First-principles data

* HfTi3Sn2C6 [P3m1]: r²SCAN lowest zone-center optical phonon frequency (negative if imaginary) 51.29 cm⁻¹, average κ$_L$ at 300 K 49.36 W/(m K), lattice thermal conductivity perpendicular to the c axis at 300 K 65.08 W/(m K), Tr(κ$_L$)/3 at 300 K with zero isotopic mass variance 58.42 W/(m K)
* hexagonal Mg5 Y1 [P6/mmm, No. 191]: r²SCAN heat of formation -0.01 eV/atom
* tetragonal Ga2 Mg1 Se4 [P$\bar{4}$2m, No. 111], lattice parameters set to MgAl$_2$Se$_4$ values: HSE06 theoretical E$_g$ 2.28 eV [expt.: unstrained Ga2 Mg1 Se4 (defect chalcopyrite-like, tetragonal, I-4): band gap 2.96 eV (powder, 300 K, UV-Vis-NIR diffuse reflectance)]
* LiCuP2 [C2/m]: HSE06 density 3.047 g/cm^3, average distance from each atom to its closest neighbor 2.315 Å, a-axis lattice constant 8.914 Å, lattice parameter b 3.235 Å, unit cell dimension c 5.585 Å, conventional unit-cell parameter β 116.3 deg
* monoclinic Ge3 Mo1 Si1 V1 [Cm, No. 8]: LDA theoretical E$_g$ 0.00 eV
* beta-oxalic acid (C$_2$H$_2$O$_4$), P = 1 GPa: TASK theoretical E$_g$ 4.03 eV
* trigonal ordered Cd$_{0.25}$Hg$_{0.5}$Zn$_{0.25}$Te [P3m1, No. 156]: r²SCAN (remark: without LO-TO splitting) highest-frequency Γ mode without LO–TO splitting 176 cm⁻¹
* W2CrSe4Te2 [P3m1], -3.6% uniaxial strain along [0001]: GW (G0W0@HSE06) (remark: not the ground state; doubtful: the differences between the cells may be largely numerical noise or rounding) theoretical minimum vertical band gap 1.036 eV
* tetragonal ordered BeCd$_{0.5}$Zn$_{0.5}$Te$_2$ [I$\bar{4}$, No. 82]: r²SCAN theoretical E$_g$ 2.39 eV
* monoclinic Cd1 P1 Se1 Te2 [C2/m, No. 12]: r2SCAN+D4 electron effective mass 0.38 m_e
* rhombohedral Au1 Bi1 S2 [R$\bar{3}$m, No. 166]: LDA lowest zone-center optical phonon frequency (negative if imaginary) 44.62 cm⁻¹
* tetragonal Al1 Co2 Cu1 [I4/mmm, No. 139]: PBEsol volume 11.2 Å³/atom
* zinc blende CdSe, +1% biaxial strain parallel to (110): PBEsol lowest zone-center optical phonon frequency (negative if imaginary) 164.3 cm⁻¹, average κ$_L$ at 300 K 9.261 W/(m K), Tr(κ$_L$)/3 at 300 K with zero isotopic mass variance 9.588 W/(m K) [expt.: unstrained CdSe (wurtzite, P63mc): thermal conductivity 6.2 W/(m K) (single crystal)]
* orthorhombic Ba1 Br1 Se1 [Immm, No. 71]: optPBE-vdW volume 37.3 Å³/atom
* tetragonal Ca1 Pb4 Se5 [I4/m, No. 87]: PET-OMat-S (machine-learned potential) VRH shear modulus G 24.98 GPa, VRH-averaged elastic modulus E 63.51 GPa, elastic tensor component C$_{11}$ 98.96 GPa, elastic tensor component C$_{12}$ 26.09 GPa, elastic tensor component C$_{13}$ 13.70 GPa, elastic tensor component C$_{33}$ 112.0 GPa
* TiAgCu4 [F-43m]: HSE06 volume 13.5 Å³/atom
* CuZr2 [C2/m], at 2.5 GPa: PET-MAD-S 1.6 (machine-learned potential) volume 19.0 Å³/atom [expt.: CuZr2 (I4/mmm) at ambient pressure: volume 19.33 Å³/atom (diffraction)]
* MgHgS2 [R-3m]: HSE06 volume 24.3 Å³/atom
* orthorhombic Ba1 Lu4 O8 Pb1 [Amm2, No. 38]: HSE06 heat of formation -3.08 eV/atom
* monoclinic ordered Rb$_{0.75}$Na$_{0.25}$I$_2$ [Cm, No. 8]: vdW-DF3-opt2 heat of formation -1.27 eV/atom
* tetragonal Co5 Mn1 P1 [P4/mmm, No. 123]: r²SCAN mean density of states in a window of roughly ±0.2 eV centred on E$_F$ 1.057 states/eV per atom, degree of spin polarisation around E$_F$ -48.98 %, maximum spin magnetic moment on a single atom 3.400 μ_B
* orthorhombic ordered RbIn$_{0.5}$Ga$_{0.5}$H$_2$ [Amm2, No. 38]: optB88-vdW heat of formation -0.23 eV/atom
* hexagonal Hf1 Mo1 N4 Zr2 [P$\bar{6}$m2, No. 187]: vdW-DF3-opt2 volume 11.3 Å³/atom
* LaScPS [R3m]: PBEsol lowest zone-center optical phonon frequency (negative if imaginary) 146.4 cm⁻¹, ρ$_{ab}$ (phonon-limited, 300 K) 16.30 micro-ohm cm, ρ$_c$ (phonon-limited, 300 K) 14.55 micro-ohm cm, λ$_{ep}$ 0.252, electron MFP at 300 K 10.68 nm